Q: What does PET-MAD-S 1.6 (machine-learned potential) give for TlSe-type InGaTe2?
A: The atomic volume is 31 Å3/atom.

Task: estimate the DFT (PBEsol) result for trigonal YSc4AlN6 (space group P3m1, no. 156).
Answer: atomic volume 11 Å3/atom

Q: What does DFT (PBEsol) give for tetragonal Ta4VTi5 (space group P4/mmm, no. 123)?
A: The atomic volume is 16 Å3/atom.

Task: estimate the SevenNet-0+D3(BJ) (machine-learned potential) result for monoclinic CHP5O3 (space group Cc, no. 9) (remark: doubtful: it relaxed to a cell whose proportions differ from the given one's by over 8%).
Answer: atomic volume 13 Å3/atom

Task: estimate the DFT (PBEsol) result for La2Rh2PdSn3 (space group Amm2) (-1% biaxial strain in the (001) plane).
Answer: atomic volume 23 Å3/atom

Q: What does r2SCAN meta-GGA give for triclinic Ag2HgSnS2Se2 (space group P1, no. 1) (P1-ordered, unlike-pair fraction 67%)?
A: The atomic volume is 26 Å3/atom.

Q: What does HSE06 hybrid DFT give for In4NSb3 (space group P3m1)?
A: The atomic volume is 30 Å3/atom.

Q: What does r2SCAN meta-GGA give for monoclinic TaNb2Ni2Al7 (space group Cm, no. 8)?
A: The atomic volume is 15 Å3/atom.

Q: What does rev-vdW-DF2 give for trigonal Hf2ZrNbS8 (space group P3m1, no. 156) (at 6 GPa)?
A: The atomic volume is 19 Å3/atom.

Task: estimate the MS-PBEl result for trigonal BaSi2 (space group P-3m1, no. 164) (uniaxial [1-100] strain of -3%).
Answer: atomic volume 25 Å3/atom
Experimentally, unstrained BaSi2 (P-3m1) has a volume of 25.20 Å³/atom (diffraction).

Q: What does PET-OMat-S (machine-learned potential) give for monoclinic HfMnAu6 (space group C2/m, no. 12) (uniaxial [010] strain of +1.2%)?
A: The atomic volume is 18 Å3/atom.

Q: What does AM05 give for BaMg2LaFe (space group P4/mmm)?
A: The atomic volume is 28 Å3/atom.

Task: estimate the HSE06 hybrid DFT result for SnSi8C (space group R3m).
Answer: atomic volume 19 Å3/atom

Task: estimate the DFT (PBEsol) result for monoclinic Co3Pt2Cu (space group C2/m, no. 12) ((001)-plane biaxial strain: -0.75%).
Answer: atomic volume 12 Å3/atom

Q: What does SevenNet-l3i5+D3(BJ) (machine-learned potential) give for orthorhombic CuNiSbS3 (space group P2_12_12_1, no. 19) (remark: doubtful: it relaxed to a cell whose proportions differ from the given one's by over 8%)?
A: The atomic volume is 18 Å3/atom.

Task: estimate the EAM (force field) result for orthorhombic MoNiAg2Al6 (space group Amm2, no. 38) (remark: doubtful: it relaxed to a cell whose proportions differ from the given one's by over 8%).
Answer: atomic volume 17 Å3/atom